Formula & Symmetry & Case & Method & Remark & Result & measured \\
\hline
gamma-tin nitride & - & start: r²SCAN & G0W0 from r2SCAN & - & E$_g$,dir − E$_g$ (G0W0 on r2SCAN) 0.00 eV & - \\
Al2GeS & I-42d & - & r2SCAN+rVV10 & - & volume 21.7 Å³/atom & - \\
Ta5GeB2 & I4/mcm & - & r2SCAN & - & E$_p$,mid/E$_p$,max of the three principal plasma energies 1; solar absorptance α$_s$ (flat surface) 46 %; luminous transmittance in daylight (10 nm film) 24 %; plasmonic figure of merit −ε′/ε″ at 350 nm 0.00; reflectance at 350 nm 43 %; reflectivity difference ΔR between polarisations at λ = 350 nm 0 points & - \\
PbBrCl & Pnma & - & optB86b-vdW & - & volume 27.3 Å³/atom & - \\
CsPt$_4$O$_8$ & #166 & - & HSE06 & - & volume 18.5 Å³/atom & - \\
AgZnGaS$_3$ & #8 & - & ensemble Monte Carlo (on r2SCAN's valleys corrected by HSE06) & - & relative decrease in electron velocity between the peak-velocity field and twice that field 20 %; maximum of the electron velocity–field curve 1.87 10⁷ cm/s; electric field to reach 90% of the maximum electron drift velocity 44 kV/cm; μ$_e$ along the field (Monte Carlo) 600 cm2/V·s; field E$_p$ at the maximum of the electron velocity-field characteristic 59 kV/cm; average energy per electron in an electric field of 20 kV/cm 0.052 eV & - \\
Ba$_2$LuO$_4$ & #139 & - & r2SCAN & - & magnetic moment per atom 0.14 μB/atom & - \\
chalcopyrite silver gallium selenide & - & - & r2SCAN+rVV10 & - & volume 24.5 Å³/atom & volume 24.42 Å³/atom (diffraction) \\
CaPbTe$_2$ & #166 & - & r2SCAN & - & volume 34.0 Å³/atom & - \\
Pb2TeSe & R-3m & - & strained cells' stresses (r2SCAN+rVV10) & - & longitudinal modulus used as AMSET input 87 GPa & - \\
Cr5B3 & I4/mcm & - & r2SCAN, from the Fermi surface & - & mean plasma frequency 4.39 eV & - \\
Ca$_3$CrS$_5$ & #193 & - & r2SCAN, for the best-conducting or the mean polarisation & above a zero of ε1 at 1.78 eV that is too damped to count & lowest plasmon energy ħω_p (highest-conductivity or averaged polarization) 3.63 eV & - \\
CaZn$_4$Se$_5$ & #156 & (11$\bar{2}$0) face & r2SCAN & - & surface energy 0.29 J/m² & - \\
Ca$_2$BiO$_2$(AsO$_4$) & #36 & - & Boltzmann equation in r2SCAN & - & fraction of the phonon thermal conductivity carried by interband tunneling at 300 K (r2SCAN BTE) 19.36 %; κ$_L$,max/κ$_L$,min at 300 K (r2SCAN, BTE) 2.43; smallest principal value of the lattice thermal conductivity tensor at 300 K from the Boltzmann transport equation with r²SCAN 1.08 W/(m·K); mean phonon Γ/ω at 300 K (r2SCAN BTE) 3.38 %; mean κ$_{lat}$ at T = 300 K obtained by solving the phonon Boltzmann equation with r2SCAN force constants 1.82 W/(m·K) & - \\
K$_2$Pd$_3$Se$_4$ & #70 & - & r2SCAN+rVV10 & - & magnetic moment per atom 0.00 μB/atom & - \\
LuTiSbO$_6$ & #149 & - & r2SCAN & - & density ρ 6.70 g/cm³; energy relative to the most stable decomposition products 30 meV/atom; E$_{coh}$ 5.99 eV per atom & - \\